Simulation summary

formula, symmetry, case, functional, V/N [Å³/atom], experimental value
AlCr₈Nb₃, No. 160, -, PBE, 14, -
Al₃PAs₂, No. 119, -, GFN1-xTB (tight binding), 22, -
HfZr2SnO8, P-4m2, -, PBE, 12, -
Al₃Ir, No. 25, -, PBEsol, 14, -
As₄SeO, No. 7, at 2 GPa, LDA, 18, -
Si₃Ge₂Sn, No. 156, -, PBE, 24, -
zirconium nitride, No. 194, +1.5% biaxial strain in the (0001) plane, PET-OMAD-S (machine-learned potential), 12, unstrained ZrN (Fm-3m): volume 11.99 Å³/atom (diffraction)
Al4Se3S, P3m1, -1.5% biaxial strain in the (0001) plane, PET-OMAD-S+D3(BJ) (machine-learned potential), 22, -
Ga₂InN₃, No. 8, -1.5% biaxial strain in the (001) plane, PBEsol, 12, -
Sn₃Si₅, No. 215, +1.2% uniaxial strain along [111], GFN1-xTB (tight binding), 26, -
Mo₃NbSi₃Ge, No. 6, -, PBE, 16, -
In2SbAl2As5, R3m, -, r²SCAN, 27, -
SiCO₄, No. 125, -, PBE, 7, -
ScAl3O6, R3, +2.4% uniaxial strain along [0001], MACE-MPA-0 (machine-learned potential), 10, -
TaNbSi₂, No. 25, at 2.5 GPa, r²SCAN, 15, -
Ti₃NbO₈, No. 12, -, r²SCAN, 11, -